First-principles data

Na2TeO3 (Pma2) by PET-OMAD-S (machine-learned potential) -> mean atomic volume 15.6 Å^3/atom; vs experiment: Na2TeO3 (P21/c): volume 14.67 Å³/atom (diffraction)
Nd2ZnO4 (I4/mmm) by DFT-PBEsol -> mean atomic volume 13.2 Å^3/atom
Zr2Ti3N5 (C2/m), +1.5% biaxial strain in the (001) plane by DFT-PBE -> mean atomic volume 10.9 Å^3/atom
Sr2HfSnO6 (P4/mmm) by DFT-PBE -> mean atomic volume 14.1 Å^3/atom
argutite (GeO2), at 7.5 GPa by rigid-ion Morse (force field) -> mean atomic volume 9.2 Å^3/atom; vs experiment: GeO2 (P42/mnm) at ambient pressure: volume 9.26 Å³/atom (diffraction)
8H-SiC, -1.5% biaxial strain in the (10-10) plane by GFN1-xTB (tight binding) -> mean atomic volume 11.0 Å^3/atom; vs experiment: unstrained SiC (8-layer polytype, P63mc): volume 10.34 Å³/atom (diffraction)
InAlSb2 (P-4m2), -1.5% biaxial strain in the (001) plane by DFT-PBE -> mean atomic volume 32.6 Å^3/atom
Fe2Co3Pt3 (P-4m2), +1.2% uniaxial strain along [001] by MACE-MPA-0 (machine-learned potential) -> mean atomic volume 13.3 Å^3/atom
orthorhombic CaCl2 (Pnnm) by r2SCAN+D3(BJ)-ATM -> mean atomic volume 27.5 Å^3/atom; vs experiment: volume 28.09 Å³/atom (diffraction)
B2 NiAl (Pm-3m), +0.75% biaxial strain in the (111) plane by DFT-PBEsol -> mean atomic volume 11.8 Å^3/atom; vs experiment: unstrained NiAl (Pm-3m): volume 11.96 Å³/atom (diffraction)
WSiC2 (P-4m2) by SevenNet-0 (machine-learned potential) -> mean atomic volume 11.5 Å^3/atom
Na2GeO3 (Cmc2_1), +3% biaxial strain in the (001) plane by DFT-PBEsol -> mean atomic volume 14.5 Å^3/atom; vs experiment: unstrained Na2GeO3 (Cmc21): volume 13.78 Å³/atom (diffraction)
SnSi2 (I4/mmm) by DFT-PBEsol -> mean atomic volume 18.9 Å^3/atom
In4GaP3Sb2 (R3m), +0.75% biaxial strain in the (0001) plane by PET-MAD-S 1.6 (machine-learned potential) -> mean atomic volume 28.4 Å^3/atom
SnGeO4 (P-3m1) by rVV10 -> mean atomic volume 12.6 Å^3/atom
rock-salt TiN (Fm-3m) by DFT (LDA) -> mean atomic volume 9.1 Å^3/atom; vs experiment: volume 9.51 Å³/atom (diffraction)